Computed values

With DFT-r2SCAN, we obtain for monoclinic SrSb2S2 in No. 12 a density of 4.28 g/cm3. With DFT-r2SCAN, we obtain for hexagonal SrPdP in No. 187 a volume of 22.0 Å^3/atom. Calculations on tetragonal Cs2Br5F in No. 99 with r2SCAN+rVV10 yield a volume of 39.1 Å^3/atom. With a calculation of effective masses (r2SCAN on HSE06+D3's structure, without spin-orbit coupling), we obtain for tetragonal thallium indium disulfide in No. 140 a lowest hole effective mass in any crystal direction of 0.39 m0, a m_h* along the heaviest direction of 1.65 m0, a VB1–VB2 splitting at the VBM of 1.33 eV, a minimum interband spacing to the next-higher band over near-edge electron states of 1.69 eV, a minimum VB1–VB2 splitting over states near the VBM of 1.24 eV and a larger of the average electron and hole effective masses in r2SCAN of 0.53 m0. With Boltzmann equation in r2SCAN+rVV10, we obtain for NbSCl in P63mc (temperature: 300) a r2SCAN BTE lattice thermal conductivity at 300 K, averaged over x, y and z of 41.99 W/m·K. With a learned potential, at 300 K with vibrations, on a structure that the potential relaxed and DFT didn't, we obtain for Tb2Pd2In in Immm a vibrationally corrected equilibrium volume at 300 K (machine learning interatomic potential) of 21.92 Å^3/atom. Calculations on tungstenite (tungsten disulfide) in No. 194 with DFT-HSE06 yield a calculated E_g of 1.53 eV. In the lab, WS2 (P63/mmc) shows a band gap of 1.4 eV (layered van der Waals crystal, 300 K, ionic liquid-gated ambipolar transistor transfer curves). Calculations on trigonal CaSbI2 in No. 164 with DFT-HSE06 yield a calculated E_g of 1.24 eV. Calculations on tetragonal Na2CaSnTe4 in No. 121 with DFT-HSE06 yield a calculated E_g of 1.21 eV. With the Bethe-Salpeter equation (on r2SCAN's bands), we obtain for orthorhombic ordered Sn0.5Ge0.5F2 in No. 39 a S_1 exciton binding energy (BSE) of 0.806 eV, an energy of the first bright exciton relative to the lowest singlet exciton of 28 meV, an offset above S_1 of the lowest singlet exciton that is not optically dark of 0.000 meV, a total oscillator strength per unit volume of the lowest-energy bright exciton of 5.16 per nm³, a lowest bright exciton oscillator strength for optimally polarised light of 15.5 per nm³ and a ΔE_ST of 1262.5 meV. Calculations on PdPtAs4 in P21/c with r2SCAN+rVV10 yield a density of 9.26 g/cm3, a decomposition energy (negative if stable) of 1 meV/atom, a cohesive energy E_c of 4.28 eV/atom and a density of states at the Fermi level of 0.03 per eV per atom. With r2SCAN+D3, we obtain for KLi2NbS4 in I-42m a density of 2.47 g/cm3 and a decomposition energy (negative if stable) of 38 meV/atom. Calculations on Hf3Zr3PdBi2 in P-62m with DFT-r2SCAN yield a magnetization M of 0.00 Bohr magnetons per atom. With DFT-r2SCAN, we obtain for Ba2Mg3GeSb2 in P63/mmc a volume of 31.9 Å^3/atom. With DFT (LDA), we obtain for rhombohedral lead zirconate in No. 160 a volume of 14.2 Å^3/atom. Measurements on PbZrO3 (Pbam) find a volume of 14.27 Å³/atom (100 K, diffraction). With r2SCAN with the coupling to phonons, we obtain for tetragonal CuPH in No. 129 a linear specific heat coefficient at the r2SCAN level of 2.38 mJ/(mol K²).